TiAuZn2 in F-43m, No. 216 by PBEsol -> volume 15 Å^3/atom
ZrTaSi in I4/mmm by r²SCAN -> volume 18 Å^3/atom
Mg6CuAl in Amm2, No. 38 by PET-OMAD-S (machine-learned potential) -> volume 19 Å^3/atom
TiNb2 in I4/mmm by PBEsol -> volume 17 Å^3/atom
diamond-cubic Ge in Fd-3m by r²SCAN -> volume 23 Å^3/atom; vs experiment: volume 22.64 Å³/atom (298 K, diffraction)
GeSi2 in P-3m1, at 1 GPa by optB88-vdW -> volume 21 Å^3/atom
Rb2NaRhF6 in Fm-3m, No. 225 by r²SCAN -> volume 15 Å^3/atom; vs experiment: volume 15.31 Å³/atom (diffraction)
AuAlSe2 in I-42d, No. 122 by HSE06 -> volume 24 Å^3/atom